Computed values

- HfZrNb2O8 (P2/m, no. 10), -1.5% uniaxial strain along [010]: GGA-PBE strain energy per atom 0.897 meV per atom, uniaxial stress σ (positive in tension) -2.084 GPa
- BaFeRhSi9 (C2/c, no. 15): GGA-PBE V/N 16.9 Å³/atom
- B1 cesium fluoride: HSE06@PBE theoretical energy gap 7.49 eV [experiment: band gap 9.9 eV (rocksalt)]
- HfFe6Ge6 (P6/mmm), spins alternating (0001) planes: GGA-PBE (remark: doubtful: it includes the strain energy of another functional's geometry) energy difference E − E(FM start) -28.21 meV per Fe atom
- In2CrO6 (P-31m, no. 162): GGA-PBEsol lowest zone-center optical phonon frequency (negative if imaginary) -133.6 1/cm
- RbCsMg2F6 (P4/mmm, no. 123): PET-MAD-S 1.6 (machine-learned potential) bulk modulus K 74 GPa
- Rb2InAlSe4 (I-42m): PET-OMat-S (machine-learned potential) elastic stiffness c44 6.52 GPa
- VOBr, sheet: GGA-PBE density of states within about 0.2 eV of the Fermi energy 0.807 states/eV per atom, spin polarisation in the vicinity of the Fermi level 100 %, maximum local spin moment 1.888 μ_B
- D022 VPd3, +2.4% biaxial strain in the (001) plane, other dimensions held: GGA-PBE density of states within about 0.2 eV of the Fermi energy 0.852 states/eV per atom, average Fermi velocity 2.840 10⁵ m/s, spin polarisation in the vicinity of the Fermi level 39.31 %, maximum local spin moment 0.671 μ_B
- FePtPdNi (Pmmm, no. 47): SevenNet-l3i5 (machine-learned potential) bulk modulus K 172 GPa
- Cd2SSe (P3m1, no. 156), -3.6% biaxial strain in the (0001) plane: PBE0 theoretical energy gap 1.97 eV
- TiWS2Te2 (P3m1, no. 156): rev-vdW-DF2 density of states within about 0.2 eV of the Fermi energy 0.487 states/eV per atom
- HfNb4C5 (R-3m, no. 166), -1.2% biaxial strain in the (0001) plane: MACE-MPA-0 (machine-learned potential) strain energy per atom 5.917 meV per atom, mean in-plane stress σ∥ (positive = tensile) -6.905 GPa
- RbFeV2O7 (P2/c, no. 13): r²SCAN maximum local spin moment 4.090 μ_B
- InGaSb2 (P3m1, no. 156), on the lattice of InAlSb2: GGA-PBE Hill-averaged shear modulus GH 22.50 GPa, Hill-averaged Young's modulus 56.87 GPa, elastic stiffness c11 71.60 GPa, elastic stiffness c12 27.12 GPa, elastic stiffness c13 19.07 GPa, elastic stiffness c33 87.51 GPa
- Zn2WGeO6 (R3, no. 146): SevenNet-l3i5 (machine-learned potential) V/N 12.5 Å³/atom
- hcp niobium (P63/mmc, no. 194): LAK V/N 19.8 Å³/atom [experiment: Nb (Im-3m): volume 17.98 Å³/atom (diffraction)]
- SiS2 (silicon disulfide) (P6222, no. 180): GGA-PBEsol V/N 26.0 Å³/atom [experiment: SiS2 (I-42d): volume 21.34 Å³/atom (diffraction)]
- CrBO3 (R-3c): LDA maximum local spin moment 2.801 μ_B
- GeZrO4 (P-4m2): SevenNet-0 (machine-learned potential) V/N 11.1 Å³/atom [experiment: GeZrO4 (I41/a): volume 10.41 Å³/atom (diffraction)]
- BeZnO2 (P3m1, no. 156), -1% uniaxial strain along [1-100]: GW (G₀W₀@PBE) theoretical smallest valence-to-conduction band gap at the same k-point 4.012 eV
- wurtzite GaN (P63mc): RPBE formation energy from the elements -0.51 eV per atom [experiment: formation enthalpy -130 kJ/mol (a quantity whose measured values have been debated)]
- Be12Cr (I4/mmm, no. 139): r²SCAN+rVV10 (remark: doubtful: it includes the strain energy of another functional's geometry) formation energy from the elements -0.06 eV per atom
- FeB (Pnma): GGA-PBEsol density of states within about 0.2 eV of the Fermi energy 0.792 states/eV per atom, spin polarisation in the vicinity of the Fermi level -77.55 %, maximum local spin moment 1.161 μ_B [experiment: ordered moment 1.1 μB (for Fe, 4 K, magnetisation)]
- MgGeSn4O6 (P4mm, no. 99): HSE06@PBE theoretical energy gap 1.19 eV
- LuH3O3 (P63), -3% biaxial strain in the (11-20) plane: GGA-PBEsol direction-averaged hole mass mh (harmonic mean) 1.099 m0, strain energy per atom 7.136 meV per atom, mean in-plane stress σ∥ (positive = tensile) -3.993 GPa
- Hf2ZrSnO8 (P1, no. 1), +2.4% uniaxial strain along [001], other dimensions held: GGA-PBEsol theoretical energy gap 3.42 eV
- PbSi5C6 (P31m, no. 157): GGA-PBE direction-averaged hole mass mh (harmonic mean) 0.633 m0, Hill-averaged shear modulus GH 153.9 GPa, Hill-averaged Young's modulus 362.6 GPa, elastic stiffness c11 414.4 GPa, elastic stiffness c12 93.33 GPa
- Al4HfZrC5 (R3m, no. 160), +1.5% biaxial strain in the (0001) plane: PET-OMat-S (machine-learned potential) V/N 12.3 Å³/atom
- LiAgSe (P4/nmm, no. 129), -2% biaxial strain in the (001) plane: MACE-MPA-0 (machine-learned potential) strain energy per atom 3.695 meV per atom, mean in-plane stress σ∥ (positive = tensile) -1.641 GPa
- alpha-PbO2-type germanium dioxide (Pbcn, no. 60): HSE06@PBE theoretical energy gap 3.11 eV [experiment: GeO2 (rutile, P42/mnm): band gap 4.68 eV (10 K, optical absorption)]
- Ba2ZnSO6 (Fm-3m): MACE-MPA-0 (machine-learned potential) V/N 12.5 Å³/atom